Computed values

Task: estimate the DFT-LDA result for Sn4AsI5 [C2/m].
Answer: theoretical Eg 0.29 eV

Task: estimate the HSE06 hybrid DFT result for AcZn2VN4 [I-42m].
Answer: theoretical Eg 2.38 eV

Task: estimate the DFT-LDA result for Pb3SrNb2O9 [P-3m1] (lattice fixed to that of Ba3SrNb2O9).
Answer: theoretical Eg 2.24 eV

Q: What does vdW-DF2 give for LuFeNO [P4/mmm]?
A: The theoretical Eg is 0.00 eV.

Q: What does HSE06 hybrid DFT give for LaPtIn3 [I4mm] (+2% biaxial strain in (001), no Poisson relaxation)?
A: The theoretical Eg is 0.00 eV.

Q: What does r2SCAN+SOC give for TaNb2N3 [P31m] (on the lattice of TaW2N3)?
A: The theoretical Eg is 0.00 eV.

Q: What does DFT-LDA give for Au2PSe4 [I-42m] (lattice fixed to that of Cu2PSe4)?
A: The theoretical Eg is 0.00 eV.

Task: estimate the DFT-LDA result for MgIrCu2 [P4/mmm].
Answer: theoretical Eg 0.00 eV

Q: What does r2SCAN meta-GGA give for SrPd [R-3m]?
A: The theoretical Eg is 0.00 eV.

Task: estimate the DFT (PBEsol) result for Mo3Co3Al2 [R32] (P = 8 GPa).
Answer: theoretical Eg 0.00 eV

Q: What does DFT-LDA give for SnGeSi [C2/m] (remark: doubtful: the gap is so narrow that the bands may be crossed or inverted)?
A: The theoretical Eg is 0.09 eV.

Q: What does evGW0@r2SCAN give for Ba2GeO4 [I4/mmm] (on the lattice of Ba2SnO4)?
A: The theoretical Eg is 4.05 eV.

Task: estimate the HSE06 hybrid DFT result for open-framework silicon (Si24) [Cmcm] (+1.6% uniaxial deformation along [010]).
Answer: theoretical Eg 1.08 eV
When unstrained Si (Cmcm) is measured, the band gap is 1.29 eV (powder, optical absorption edge).

Task: estimate the DD-r2SCANH result for ZnCN2 [R-3m].
Answer: theoretical Eg 4.06 eV
Experimentally, ZnCN2 (I-42d) has a band gap of 4.32 eV (indirect gap).

Task: estimate the HSE06 hybrid DFT result for InGa3NP2As [Pmm2] (+1.5% (001) biaxial strain).
Answer: theoretical Eg 0.72 eV

Task: estimate the WC result for Na2CaGeCl6 [R3] (-1.5% (0001) biaxial strain).
Answer: theoretical Eg 3.95 eV

Task: estimate the HSE06 hybrid DFT result for BeZn3SeS3 [Pmm2].
Answer: theoretical Eg 3.52 eV

Q: What does HSE06 hybrid DFT give for MoPd2 [R-3m]?
A: The theoretical Eg is 0.00 eV.

Task: estimate the HSE06 hybrid DFT result for HfZrSnC [P-6m2].
Answer: theoretical Eg 0.00 eV

Q: What does DFT-LDA give for Au3NbSe2STe [Cm]?
A: The theoretical Eg is 0.78 eV.

Task: estimate the HSE12 result for In4Pb [C2/m].
Answer: theoretical Eg 0.00 eV

Task: estimate the HSE06 hybrid DFT result for HfCuSn [F-43m].
Answer: theoretical Eg 0.00 eV

Task: estimate the DD-RSH-CAM result for SrCaO2 [Pnma].
Answer: theoretical Eg 6.11 eV

Q: What does HSE06 hybrid DFT give for Zr4InC2Se [P-6m2]?
A: The theoretical Eg is 0.00 eV.

Q: What does HSE06 hybrid DFT give for KLiSe [P-6m2] (lattice fixed to that of KLiS)?
A: The theoretical Eg is 3.36 eV.

Task: estimate the AM05 result for Rb2Ag2ThO4 [C2/m].
Answer: theoretical Eg 2.16 eV

Task: estimate the rVV10 result for ZrAs2O6F2 [P-3m1] (at 8 GPa).
Answer: theoretical Eg 3.26 eV

Q: What does HSE06 hybrid DFT give for CaPtZnAl2 [I4mm]?
A: The theoretical Eg is 0.00 eV.

Task: estimate the HSE06+D3(BJ) result for Ti2SSe3 [Pm] (+1.5% uniaxial strain along [100]).
Answer: theoretical Eg 0.00 eV

Q: What does HSE06 hybrid DFT give for CdZn3O4 [R3m] (-2.4% biaxial strain in the (11-20) plane)?
A: The theoretical Eg is 1.68 eV.
When CdZn3O4 (alloy, P63mc) is measured, the band gap is 2.46 eV (film, near-band-edge luminescence).

Q: What does evGW0@r2SCAN give for B2CO [I-42d]?
A: The theoretical Eg is 4.73 eV.

Q: What does HISS give for Ge5SnS4Se2 [P-3m1]?
A: The theoretical Eg is 0.27 eV.